DFT results

Bi4 Ge1 Te7 (space group P-3m1) | LDA (remark: doubtful: it includes the strain energy of another functional's geometry) | formation energy -0.17 eV per atom; vs experiment: formation enthalpy -231.7 kJ/mol (powder, 298 K, EMF of concentration cells)
LiLaIn6 (space group P4/mmm), +3% uniaxial strain along [110], other dimensions held | PBEsol | longest distance from La to its first shell of neighbours 3.385 Å
ordered Ga0.5Al0.5P (space group P-4m2), +1.5% biaxial strain parallel to (001), zero out-of-plane strain | PBE | lowest optical phonon at the zone centre (negative if imaginary) 92.84 cm⁻¹
C2 Ta1 W1 (space group R-3m) | PBE | density of states within about 0.2 eV of the Fermi level 0.388 states/eV per atom | mean Fermi velocity 7.251 10⁵ m/s
Br1 Cl1 Cs1 I1 Sn1 (space group P4/mmm), uniaxially strained by +2.4% along [100] | PET-OMAD-S (machine-learned potential) | volume 39.8 Å³ per atom
S2 Se2 V1 Zr1 (space group Pm), uniaxially strained by -1% along [001] | LDA | density of states within about 0.2 eV of the Fermi level 0.622 states/eV per atom | spin polarisation near the Fermi level 39.93 % | largest spin moment on one atom 0.698 μB
bcc Si (space group Im-3m) | LDA | volume 14.2 Å³ per atom; vs experiment: Si (Fd-3m): volume 20.02 Å³/atom (298 K, diffraction)
Al1 Ga2 In2 N6 Sc1 (space group Cm), uniaxially strained by +0.5% along [001] | LDA | calculated smallest direct gap 1.443 eV
Al1 N1 (space group Fm-3m) | HSE06@PBE | calculated band gap 6.00 eV; vs experiment: Al1 N1 (wurtzite, P63mc): band gap 6.1 eV (0 K)
Al1 Lu1 Nb1 Zr1 (space group Pmm2) | LAK | calculated band gap 0.00 eV
ordered Ni2Ge0.5Sn0.5 (space group P-6m2), pressure: 7.5 GPa | r2SCAN | lattice constant a 4.079 Å | lattice constant c 5.056 Å | density 9.713 g/cm³ | mean distance to the nearest neighbour 2.389 Å | shortest distance from Ni to its first shell of neighbours 2.355 Å | longest distance from Ni to its first shell of neighbours 2.690 Å
ordered Si0.75Ge0.25O2 (space group C2) | HSE06 | calculated smallest direct gap 6.579 eV